DFT results

Ag$_{2}$BaGeCl$_{6}$ (#146) | PBEsol | bulk modulus 29 GPa
SnSi$_{3}$ (#156), ε_[0001] = -2%, uniaxial | HSE06 | computed smallest direct gap 0.551 eV
TiCu$_{5}$ (#65) | PBEsol | volume 12.2 Å³/atom
Al$_{7}$As$_{6}$Sb (#160) | PBEsol | formation energy -0.37 eV/atom
Al$_{5}$P$_{4}$Sb (#82) | BEEF-vdW (remark: doubtful: it includes the strain energy of another functional's geometry) | formation energy -0.52 eV/atom
BaMgAsF (#129) | r²SCAN | lowest optical phonon at the zone centre (negative if imaginary) 65.68 cm⁻¹ | mean electronic relative permittivity 5.483 | long-wavelength refractive index (mean over directions) 2.342
Ti$_{4}$AuC$_{2}$Sb (#187) | r²SCAN | formation energy -0.78 eV/atom
Nb$_{3}$RuMo$_{4}$ (#123) | HISS | density of states within about 0.2 eV of the Fermi level 0.624 states/eV per atom
Ca$_{2}$Pt$_{3}$Au (#166) | PBEsol | lowest optical phonon at the zone centre (negative if imaginary) 54.37 cm⁻¹
Hf$_{2}$Sn (#65) | HISS+SOC | computed band gap 0.00 eV
Cs$_{2}$Li$_{2}$SSe (#99) | PET-OMat-S (machine-learned potential) | bulk modulus 17 GPa
half-Heusler ZrPdGe | r²SCAN | volume 19.2 Å³/atom
VMo (#227) | HSE03 (remark: without LO-TO splitting) | highest zone-center phonon 312 cm-1
MgZn$_{4}$Se$_{5}$ (#166) | LDA | density of states within about 0.2 eV of the Fermi level 0.246 states/eV per atom
Hf2ZnGa3 (R-3m) | PBEsol | density of states within about 0.2 eV of the Fermi level 0.390 states/eV per atom | shear modulus (Hill average) 88.35 GPa | Young's modulus (Hill average) 216.1 GPa | elastic constant C11 243.2 GPa | elastic constant C12 69.03 GPa | elastic constant C13 71.41 GPa
AlB2-type CrB$_{2}$ (#191) | PBEsol (remark: without LO-TO splitting) | highest zone-center phonon 949 cm-1
Mg$_{2}$HgZn$_{3}$Te$_{6}$ (#156) | r²SCAN | hole mass (harmonic mean over directions) 0.282 m_e
monoclinic HfO$_{2}$ | r²SCAN | volume 11.4 Å³/atom [measured: volume = 11.53 Å³/atom (diffraction)]
IrSiTe (#14) | r²SCAN | computed smallest direct gap 1.401 eV
Cs$_{3}$LaSc$_{2}$S$_{6}$ (#8) | PET-MAD-S 1.6+D3(BJ) (machine-learned potential) | formation energy -2.12 eV/atom
HfIrRhNi (#47) | SevenNet-l3i5 (machine-learned potential) (remark: without LO-TO splitting) | highest zone-center phonon 233 cm-1
Y$_{2}$Ni$_{2}$Sn (#71) | SevenNet-l3i5 (machine-learned potential) | volume 20.1 Å³/atom
Mg$_{3}$ZnSi$_{2}$S$_{8}$ (#166) | r²SCAN | computed band gap 1.31 eV
FeBe$_{3}$ (#123), ε_[110] = -0.8%, uniaxial | WC (remark: not the ground state) | density of states within about 0.4 eV of the Fermi level 0.513 states/eV per atom | largest spin moment on one atom 0.983 μB